Calculations on Sc2CuGa (space group P4/mmm) with r2SCAN+rVV10 (remark: doubtful: it includes the strain energy of another functional's geometry) yield a heat of formation of -0.49 eV per atom.
With evGW0@r2SCAN, we obtain for Pb3Ga2O6 (space group I4/mmm) a theoretical smallest direct gap of 2.208 eV.
With DFT (r2SCAN), we obtain for LuY2N3 (space group Imm2) a theoretical E_gap of 2.43 eV.
With PET-MAD-S 1.6 (machine-learned potential), we obtain for Lu2C3N6 (space group R32) (+0.75% biaxial strain in the (10-10) plane) an E_strain of 0.897 meV atom⁻¹ and a direction-averaged in-plane stress σip (positive for tension) of 1.142 GPa.
With PET-OMAD-S (machine-learned potential), we obtain for hcp Ba (space group P63/mmc) (started as Cmcm) (remark: without LO-TO splitting) a maximum zone-center phonon frequency (no LO-TO splitting) of 68 1/cm.
Calculations on TiRhPdAg (space group Pmmm) (on the lattice of ZrRhPdAg) with DFT (PBEsol) (remark: without LO-TO splitting) yield a maximum zone-center phonon frequency (no LO-TO splitting) of 201 1/cm.
Calculations on CaInO2Br (space group C2/m) with DFT (PBEsol) yield a theoretical E_gap of 2.76 eV.
With DFT (PBEsol), we obtain for Mg3ZnSe4 (space group Amm2) a theoretical smallest direct gap of 2.054 eV.
With rVV10, we obtain for GaSe (space group R-3m) (on the lattice of GaS) a theoretical E_gap of 0.69 eV. When unstrained GaSe (layered) is measured, the band gap is 2.05 eV.
With DFT (r2SCAN), we obtain for CaMg5Se6 (space group C2/m) (-0.5% biaxial strain in the (100) plane) a distance from calcium to the furthest atom in its first coordination sphere of 2.875 Å and a strain perpendicular to the (100) plane of 0.284 %.
With DFT (r2SCAN), we obtain for La2Al2SeS3 (space group Pm) (remark: doubtful) a hole effective mass mh* harmonically averaged over directions of 0.931 m_0.
Calculations on K2NaBi (space group F-43m) with PBE0-1/3 yield a theoretical smallest direct gap of 1.585 eV.
Calculations on Li2O (space group Fm-3m) with hybrid DFT (HSE06) yield a theoretical E_gap of 6.60 eV. Experimentally, Li2O (Fm-3m) has a band gap of 8.0 eV.
With DFT (r2SCAN), we obtain for Co2RuSi2 (space group I4/mmm) a mean density of states in a window of roughly ±0.2 eV centred on EF of 1.134 states/eV per atom.
With rVV10, we obtain for H3SBr (space group R3m) a mean atomic volume of 15.3 Å^3/atom.
Calculations on RhCu3 (space group Cmmm) with DFT (LDA) yield a mean density of states in a window of roughly ±0.2 eV centred on EF of 0.689 states/eV per atom and a mean carrier speed at the Fermi energy of 3.978 10⁵ m/s.